Computed values

Formula; Symmetry; System; Theory; Volume per atom [Å3/atom]; experimental value
BaNbSbO6; Cm, #8; -; HSE06; 15.8; -
ZnSbP; P1; -; PBEsol; 22.1; -
LuTeF; R-3m; -; PET-MAD-S 1.6 (machine-learned potential); 23.0; -
B2 ScCu; -; -; PET-OMAD-S (machine-learned potential); 16.5; volume = 17.26 Å³/atom (diffraction)
AgMgSbO4; I-4; -; HSE06; 17.3; -
Ir4P4Te3S; R3, #146; +3% (0001) biaxial strain; HISS; 18.1; -
Ru2Si; Fm-3m, #225; at 4 GPa; optB88-vdW; 14.7; -
IrIn2; Fm-3m, #225; -; r2SCAN; 21.4; -
BaRuCdH6; Cm, #8; -; PET-OMAD-S+D3(BJ) (machine-learned potential); 11.2; -
InGaTeS5; P1, #1; -; WC; 26.1; -
rock-salt TiC; -; +1.5% [001] uniaxial strain; HSE06; 10.1; unstrained TiC (Fm-3m): volume = 10.13 Å³/atom (diffraction)
In5AsSb4; Imm2, #44; -; r2SCAN; 33.8; -